First-principles data

optB88-vdW gives AlB2-type manganese diboride (applied [0001]–[11-20] shear of +1.12%) a net moment of 0.00 μB per atom. Measurements on unstrained MnB2 (AlB2 type, P6/mmm) find a saturation moment per atom of 0.0633 μB.

r2SCAN-L predicts that TiCo2Al2 in I4/mmm (at 4 GPa) has a net moment of 0.54 μB per atom.

optB88-vdW gives SnVS4 in R3m, #160 (in the SnMoS4 lattice) a net moment of 0.15 μB per atom.

r2SCAN0 gives BaMo2O4 in I4_1/amd, #141 (in the CaMo2O4 lattice) a net moment of 0.00 μB per atom.

MS-B86bl predicts that FrOsF6 in R-3m, #166 has a net moment of 0.38 μB per atom.

MS0 predicts that CoPtNi2N in P4/mmm, #123 (remark: not the ground state) has a net moment of 0.28 μB per atom.

vdW-DF-cx gives Hg5MnSe2Te4 in P3m1, #156 (remark: not the ground state) a net moment of 0.41 μB per atom.

HSE06 gives perovskite strontium ferrate(IV) (uniaxial [001] strain of +1.5%) a net moment of 0.80 μB per atom. Experimentally, unstrained SrFeO3 (Pm-3m) has a saturation moment per atom of 0.7 μB (in a saturating field, 4 K, pulsed-field magnetization along [111]).

PBEsol predicts that PdPt5Fe2 in I4/mmm (remark: not the ground state) has a net moment of 1.07 μB per atom.

MS-B86bl predicts that CsLiMnTe2 in I-4m2, #119 (under biaxial strain of -1.6% in the (001) plane) (remark: not the ground state) has a net moment of 1.00 μB per atom.

r2SCAN+rVV10 gives Co3Si2 in R-3m, #166 a net moment of 0.32 μB per atom.

TM predicts that InSnCrF6 in P3, #143 has a net moment of 0.33 μB per atom.

HSE06 gives KY2FeO6 in R-3, #148 a net moment of 0.30 μB per atom.

BLYP+U predicts that PtNi3O6 in R3, #146 has a net moment of 0.01 μB per atom.

r2SCAN gives Ti3CoRh2 in P4/mmm, #123 (remark: doubtful: the run may have ended in a false, metastable or unconverged electronic or spin state) a net moment of 0.17 μB per atom.

LDA gives hexagonal close-packed nickel (applied [1-100]–[11-20] shear of +4.5%) a net moment of 0.60 μB per atom. As measured, unstrained Ni (Fm-3m) has a saturation moment per atom of 0.616 μB.

revTPSS gives L12 trinickel aluminide (uniaxial [001] strain of -1%) a net moment of 0.20 μB per atom. When unstrained Ni3Al (Pm-3m) is measured, the saturation moment per atom is 0.0563 μB (magnetization measurement).

HSE06 gives Mn2NiMoO6 in R3, #146 (remark: doubtful) a net moment of 0.80 μB per atom.

vdW-DF-cx gives full-Heusler TiCo2Ge (under biaxial strain of +2% in the (110) plane, other dimensions fixed) a net moment of 0.44 μB per atom. Experiment gives unstrained TiCo2Ge (L2_1, Fm-3m) a saturation moment per atom of 0.485 μB.

PBEsol predicts that Sc3CoNiPt in I4/mmm, #139 has a net moment of 0.07 μB per atom.

HSE06 predicts that Ba2GdTaO6 (barium gadolinium tantalate) in Fm-3m, #225 has a net moment of 0.70 μB per atom.

r2SCAN+SOC gives Mn3ZnC in Pm-3m, #221 (under biaxial strain of -2.4% in the (110) plane) a net moment of 1.93 μB per atom. In the lab, unstrained Mn3ZnC (cubic perovskite, Pm-3m) shows a saturation moment per atom of 0.942 μB (ferromagnetic cubic phase, extrapolated from 231 K).

LMBJ gives Ba4ZnCuO6 in C2/m, #12 a net moment of 0.08 μB per atom.

AM05 predicts that Ni2CuGa in P4/mmm, #123 (in the Pt2CuGa lattice) has a net moment of 0.00 μB per atom.

optB88-vdW predicts that NiIr2 in P-3m1 (on the lattice of RuIr2) has a net moment of 0.17 μB per atom.

OFR2 gives Hf2CrN3 in Immm, #71 (under biaxial strain of +1.5% in the (001) plane, other dimensions fixed) a net moment of 0.41 μB per atom.

HSE06 gives Fe2As (diiron arsenide) in P4/nmm, #129 a net moment of 2.08 μB per atom.

optPBE-vdW predicts that Sr2NiO3 in Immm has a net moment of 0.03 μB per atom.

r2SCAN+rVV10 gives TiWS2Te2 in P-6m2, #187 (uniaxial [11-20] strain of -1%) a net moment of 0.04 μB per atom.

BEEF-vdW predicts that Gd2Si2O7 (gadolinium pyrosilicate) in C2/m, #12 has a net moment of 1.27 μB per atom.

r2SCAN predicts that EuLaPt2Zn2 in P-3m1 has a net moment of 1.20 μB per atom.

HSEsol gives Co3NiAl4 in Im-3m a net moment of 0.36 μB per atom.